First-principles data

At the r2SCAN+U level, MgV2O6 (magnesium metavanadate) [C2/c] shows an atomic volume of 13.5 A^3/atom. When MgV2O6 (C2/m) is measured, the volume is 11.28 Å³/atom (diffraction).
At the r²SCAN level, the (101) CuYAs2 surface [P4/nmm] shows a surface energy of 1.05 J/m2.
According to r2SCAN+U, Zn2CoTeO6 [C2/c] has a ΔHf of -1.48 eV/atom.
According to r²SCAN, Co2Fe [I4/mmm] has a density of 8.57 g/cc, a signed distance to the hull of all other phases (positive above) of 6 meV/atom, an E_coh per atom of 4.83 eV/atom and an electronic density of states at the Fermi level N(EF) of 0.61 per eV per atom.
According to HSE06+D3, InSeCl (indium selenide chloride) [Pmmn] has an atomic volume of 24.9 A^3/atom.
At the r²SCAN level, the (20-21) In12Au7Ba2 surface [P-6] shows a surface energy of 0.58 J/m2.
At the isotropic Eliashberg theory in r2SCAN level, LuPtSn [P-62m] shows an isotropic Eliashberg Tc of 0.0 K.
According to r2SCAN+U, Cu2La2O5 [Pbam] has a calculated smallest direct gap of 1.79 eV.